Pt2Si (diplatinum silicide) [No. 139]
functional: PET-MAD-S 1.6 (machine-learned potential)
remark: doubtful
mean atomic volume: 15.4 Å^3/atom
experimental value: volume 15.49 Å³/atom (diffraction)

Cd5ZnS6 [No. 146], in the unit cell of Cd5ZnSe6
functional: DFT (PBE)
calculated E_g: 0.96 eV